[PBEsol] rutile (TiO2): elastic tensor component C33 = 500.1 GPa, elastic tensor component C44 = 120.1 GPa, ν (Hill average) = 0.289; vs measured: C33 = 484 GPa (single crystal, 300 K), C44 = 123.9 GPa (rutile, single crystal), Poisson's ratio = 0.277 (rutile, single crystal, 298 K, Hill average from single-crystal constants, ultrasonic pulse)
[PBEsol] Ti2CaBaO6 (P4/mmm): elastic tensor component C33 = 333.9 GPa, elastic tensor component C44 = 89.83 GPa, ν (Hill average) = 0.263, longitudinal sound speed in the polycrystalline material = 7.907 km s⁻¹, transverse acoustic velocity vT in polycrystalline form = 4.485 km s⁻¹, Debye temperature (elastic) = 648.5 K
[PBE] wurtzite AlAs: elastic tensor component C33 = 141.6 GPa, elastic tensor component C44 = 32.45 GPa, ν (Hill average) = 0.254, empirical Vickers hardness estimate = 5.932 GPa, longitudinal sound speed in the polycrystalline material = 5.763 km s⁻¹, transverse acoustic velocity vT in polycrystalline form = 3.310 km s⁻¹; vs measured: AlAs (F-43m): longitudinal speed of sound = 5.7 km/s (approximate, derived from GaAs/AlAs superlattice line frequencies with elastic model, along growth axis, Raman folded acoustic phonons); AlAs (sphalerite, F-43m): microindentation hardness = 5 GPa (50 g load); AlAs (zincblende, F-43m): Poisson's ratio = 0.3
[PBE] InAlO3 (R3m): elastic tensor component C33 = 302.9 GPa, elastic tensor component C44 = 101.6 GPa, ν (Hill average) = 0.296, longitudinal sound speed in the polycrystalline material = 7.282 km s⁻¹, transverse acoustic velocity vT in polycrystalline form = 3.919 km s⁻¹, Debye temperature (elastic) = 581.3 K
[r²SCAN] calcite-type GaBO3 (R-3c): elastic tensor component C33 = 297.3 GPa, elastic tensor component C44 = 93.46 GPa, ν (Hill average) = 0.270, longitudinal sound speed in the polycrystalline material = 8.632 km s⁻¹, transverse acoustic velocity vT in polycrystalline form = 4.849 km s⁻¹, Debye temperature (elastic) = 785.0 K
[LDA] NaBiF4 (R-3m): elastic tensor component C33 = 64.67 GPa, elastic tensor component C44 = 25.02 GPa, ν (Hill average) = 0.294, longitudinal sound speed in the polycrystalline material = 3.985 km s⁻¹, transverse acoustic velocity vT in polycrystalline form = 2.153 km s⁻¹, Debye temperature (elastic) = 296.4 K
[PBEsol] KTlIn2C2 (P-6m2): elastic tensor component C33 = 63.54 GPa, elastic tensor component C44 = 18.43 GPa
[PBE+D3(BJ)] 1T-PtSe2: elastic tensor component C33 = 62.02 GPa, elastic tensor component C44 = 45.94 GPa; vs measured: PtSe2 (layered, P-3m1): C33 = 31.8 GPa (film, low-frequency Raman and coherent phonon spectroscopy)
[r²SCAN] Sc3InN4 (R-3m): elastic tensor component C33 = 407.4 GPa, elastic tensor component C44 = 117.3 GPa, ν (Hill average) = 0.226, longitudinal sound speed in the polycrystalline material = 8.477 km s⁻¹, transverse acoustic velocity vT in polycrystalline form = 5.047 km s⁻¹, Debye temperature (elastic) = 731.1 K
[LAK] K2Ca2AsBi (P4mm): elastic tensor component C33 = 39.80 GPa, elastic tensor component C44 = 7.30 GPa, ν (Hill average) = 0.274, longitudinal sound speed in the polycrystalline material = 3.424 km s⁻¹, transverse acoustic velocity vT in polycrystalline form = 1.911 km s⁻¹, Debye temperature (elastic) = 189.3 K
[PBEsol] ZnNaAs (P4/nmm): elastic tensor component C33 = 66.64 GPa, elastic tensor component C44 = 21.44 GPa, ν (Hill average) = 0.266, longitudinal sound speed in the polycrystalline material = 4.026 km s⁻¹, transverse acoustic velocity vT in polycrystalline form = 2.275 km s⁻¹, Debye temperature (elastic) = 277.5 K
[PBEsol] AlInN2 (P3m1): elastic tensor component C33 = 333.1 GPa, elastic tensor component C44 = 62.35 GPa
[PBEsol] NaSbS2 (R-3m): elastic tensor component C33 = 64.63 GPa, elastic tensor component C44 = 26.94 GPa, ν (Hill average) = 0.252, longitudinal sound speed in the polycrystalline material = 4.652 km s⁻¹, transverse acoustic velocity vT in polycrystalline form = 2.680 km s⁻¹, Debye temperature (elastic) = 314.4 K
[PBE] AlGaSb2 (R3m): elastic tensor component C33 = 95.33 GPa, elastic tensor component C44 = 25.51 GPa, ν (Hill average) = 0.245, empirical Vickers hardness estimate = 4.356 GPa, longitudinal sound speed in the polycrystalline material = 4.268 km s⁻¹, transverse acoustic velocity vT in polycrystalline form = 2.482 km s⁻¹; vs measured: Al0.5Ga0.5Sb (alloy, F-43m): Knoop hardness = 335 kgf/mm² (polycrystal)
[PBE] Zr6CN3 (R3): elastic tensor component C33 = 349.2 GPa, elastic tensor component C44 = 109.5 GPa
[PBE+D3(BJ)] B4 ZnO: elastic tensor component C33 = 222.1 GPa, elastic tensor component C44 = 33.47 GPa, ν (Hill average) = 0.366, longitudinal sound speed in the polycrystalline material = 5.800 km s⁻¹, transverse acoustic velocity vT in polycrystalline form = 2.668 km s⁻¹, Debye temperature (elastic) = 388.7 K; vs measured: C33 = 211 GPa, C44 = 42.5 GPa (at room temperature, on a single crystal), Poisson's ratio = 0.358 (hexagonal, 293 K, polycrystal average from single-crystal data), longitudinal speed of sound = 6350 m/s, transverse speed of sound = 3 km/s, Debye temperature = 419 K (298 K, from elastic constants, sound velocities)